DFT results

Crystal	Symmetry	System	Theory	Remark	Result	experiment
B2 NiAl	Pm-3m, no. 221	Hf on the Ni site (Hf_{Ni}), 1 out of 16	r2SCAN-L	-	density of states within about 0.4 eV of the Fermi level 0.537 states/eV per atom	-
LaMnGe	P4/nmm, no. 129	-	r2SCAN+rVV10	-	density of states within about 0.4 eV of the Fermi level 0.591 states/eV per atom; spin polarisation near the Fermi level -45.41 %; largest spin moment on one atom 4.043 μB	ordered moment = 3.58 μB (for Mn, 2 K, neutron powder diffraction)
La2Au4GaGe3	C222, no. 21	-	EV93	-	density of states within about 0.4 eV of the Fermi level 0.370 states/eV per atom	-
VCu3	I4/mmm, no. 139	-	DFT (PBEsol)	-	density of states within about 0.4 eV of the Fermi level 0.659 states/eV per atom	-
HfTiTaPd	P4mm, no. 99	-	rMS-RPBEl	-	density of states within about 0.4 eV of the Fermi level 0.913 states/eV per atom	-
YSc2Pd4In	R-3m, no. 166	-	DFT (r2SCAN)	-	density of states within about 0.4 eV of the Fermi level 0.562 states/eV per atom	-
Y2C electride	R-3m	neutral O interstitial, 36-atom cell	DFT (LDA)	-	density of states within about 0.4 eV of the Fermi level 0.781 states/eV per atom	-
Cu3AsS4	P-43m, no. 215	Pd on the Cu site (Pd_{Cu}), with 16.7% palladium	rev-vdW-DF2	-	density of states within about 0.4 eV of the Fermi level 0.521 states/eV per atom	-
Hf3ZrC3N	Cm, no. 8	neutral vacancy on the C sublattice (V_{C}) (site 3 of 6), 48-atom supercell	r2SCAN+SOC	-	density of states within about 0.4 eV of the Fermi level 0.177 states/eV per atom	-
Ti8GaC4	I4/m, no. 87	-	DFT (LDA)	-	density of states within about 0.4 eV of the Fermi level 0.622 states/eV per atom	-
ScTeSe	Cmcm, no. 63	-	DFT (LDA)	-	density of states within about 0.4 eV of the Fermi level 0.300 states/eV per atom	-
UCo3	R-3m, no. 166	Nb on the U site (Nb_{U}) (20-fold site), with 11.1% niobium	PBEsol+SOC	-	density of states within about 0.4 eV of the Fermi level 1.634 states/eV per atom	-
ZrIrGa5	P4/mmm, no. 123	Hf on the Zr site (Hf_{Zr}), 1 out of 4	DFT (r2SCAN)	-	density of states within about 0.4 eV of the Fermi level 0.341 states/eV per atom	-
HfPt3Pd4	C2/m, no. 12	Ta on the Hf site (Ta_{Hf}), 1 out of 4	DFT (r2SCAN)	-	density of states within about 0.4 eV of the Fermi level 0.758 states/eV per atom	-
Pd2Si	P-62m, no. 189	-	DFT (r2SCAN)	-	density of states within about 0.4 eV of the Fermi level 0.211 states/eV per atom; Young's modulus (Hill average) 157.3 GPa; elastic constant C11 261.4 GPa; elastic constant C12 177.9 GPa; elastic constant C13 166.5 GPa; elastic constant C33 210.1 GPa	-
TiPd2Zn	I4/mmm, no. 139	-	vdW-DF-C09	doubtful: the average over energy may be far from the value at the Fermi level itself, and can even change the other way	density of states within about 0.4 eV of the Fermi level 0.732 states/eV per atom	-
Hf3Si2	P4/mbm	-	DFT (LDA)	-	density of states within about 0.4 eV of the Fermi level 0.672 states/eV per atom	-
Ta4AuC2As	P-6m2, no. 187	Si on the As site (Si_{As}), 1 out of 4	DFT (PBEsol)	-	density of states within about 0.4 eV of the Fermi level 0.372 states/eV per atom	-
TiAuZnGa	Pmmm	Cu substituting for Zn, 1 in 8	DFT (r2SCAN)	-	density of states within about 0.4 eV of the Fermi level 0.579 states/eV per atom	-
Sc5ZrP6	C2/m, no. 12	neutral Sc antisite on the P site (Sc_{P}) (site 2 of 2), 36-atom supercell	DFT (LDA)	-	density of states within about 0.4 eV of the Fermi level 0.378 states/eV per atom	-
Ru3RhAl4	I4/mmm, no. 139	-	HISS	-	density of states within about 0.4 eV of the Fermi level 0.343 states/eV per atom	-
Sr3Zn8Ga3	P-1, no. 2	neutral vacancy on the Zn sublattice (V_{Zn}) (9-fold site), 28-atom supercell	DFT (PBEsol)	-	density of states within about 0.4 eV of the Fermi level 0.416 states/eV per atom	-
YRh2Ga2	Cmme, no. 67	Al on the Ga site (Al_{Ga}) (4-fold site), 1 out of 12	hybrid DFT (HSE06)	-	density of states within about 0.4 eV of the Fermi level 0.391 states/eV per atom	-
Cu4In	C2/c, no. 15	Mg on the In site (Mg_{In}), 1 out of 6	hybrid DFT (HSE06)	-	density of states within about 0.4 eV of the Fermi level 0.229 states/eV per atom	-
Zr4NbAu3	P4/mmm, no. 123	-	hybrid DFT (HSE06)	-	density of states within about 0.4 eV of the Fermi level 0.793 states/eV per atom	-
Sr2Cu6As5	I4/mmm, no. 139	neutral native Sr interstitial (Sr_{i}), 26-atom supercell	DFT (r2SCAN)	-	density of states within about 0.4 eV of the Fermi level 0.200 states/eV per atom	-
Fe5Pt4Pd	C2/m	-	OFR2	-	density of states within about 0.4 eV of the Fermi level 0.671 states/eV per atom; spin polarisation near the Fermi level -39.08 %; largest spin moment on one atom 2.973 μB	-
InAl5N4P2	Cm	-	DFT (r2SCAN)	-	density of states within about 0.4 eV of the Fermi level 0.032 states/eV per atom	-
Nb2Cr3Si	P63/mmc	neutral Cr-on-Nb antisite, 36-atom cell	DFT (LDA)	-	density of states within about 0.4 eV of the Fermi level 0.707 states/eV per atom	-
La2BiO2	I4/mmm, no. 139	B on the O site (B_{O}), with 25% boron	hybrid DFT (HSE06)	-	density of states within about 0.4 eV of the Fermi level 0.190 states/eV per atom	-
Mg4PtCu	I422, no. 97	neutral vacancy on the Cu sublattice (V_{Cu}), 48-atom supercell	DFT (PBEsol)	-	density of states within about 0.4 eV of the Fermi level 0.390 states/eV per atom	-
Mo2Ga2C	P63/mmc	Si substituting for Ga, 1 in 16	r2SCAN+SOC	-	density of states within about 0.4 eV of the Fermi level 0.382 states/eV per atom	-